Computed values

DFT (PBEsol) gives CdZn5S6 in P3m1 (+1.5% biaxial strain in the (0001) plane) an a of 3.885 angstrom, a c lattice constant of 18.80 angstrom, a D_calc of 4.270 g/cm3, a nearest-neighbor distance averaged over all atoms of 2.341 angstrom, a minimum first-shell distance around Zn of 2.318 angstrom and a longest center-to-vertex distance in the Zn coordination polyhedron of 2.358 angstrom.
Stillinger-Weber (force field) gives rhombohedral Zn₃HgSe₄ in #160 a mean atomic volume of 24.0 Å3/atom.
DFT (PBE) gives monoclinic MgZnO₂ in #6 (-2.25% biaxial strain in the (001) plane, other dimensions held) a calculated lowest direct bandgap of 1.818 eV. Experiment gives MgZnO2 (alloy, P63mc) a band gap of 4.5 eV (film).
DFT (PBEsol) predicts that rhombohedral Fe₄SnSi₃ in #146 has a D_calc of 7.332 g/cm3, a nearest-neighbor distance averaged over all atoms of 2.327 angstrom, an a of 6.408 angstrom, a c lattice constant of 8.147 angstrom and an average distance from the Sn site to its 13 nearest neighbors of 2.679 angstrom.
DFT-LDA predicts that monoclinic Cu₂InGaO₄ in #10 has a lowest zone-center optical phonon frequency (negative if imaginary) of 40.47 cm-1.
MACE-MPA-0 (machine-learned potential) predicts that rhombohedral MgCa₂Zn₂O₅ in #160 has a K_0 of 90 GPa.
DFT (PBE) gives tetragonal Al₄P₃As in #115 a ΔH_f of -0.59 eV per atom.
DFT (PBE) predicts that orthorhombic Zr₃N₂O₃ in #36 (-2.25% biaxial strain in the (001) plane) has a calculated lowest direct bandgap of 2.912 eV.
DFT (PBEsol) gives LiAuRe2O8 in I-4 a ΔH_f of -1.40 eV per atom.
DFT-LDA predicts that orthorhombic PbGeO₂ in #36 (remark: doubtful: it includes the strain energy of another functional's geometry) has a ΔH_f of -1.28 eV per atom.
DFT (PBEsol) gives cubic InF₃ in #221 a mean atomic volume of 17.7 Å3/atom. Experiment gives InF3 (R-3c) a volume of 15.19 Å³/atom (diffraction).
DFT (PBEsol) predicts that wurtzite InP in #186 (+1.2% uniaxial strain along [0001]) has an avg. transverse strain ε_T of -0.264 %.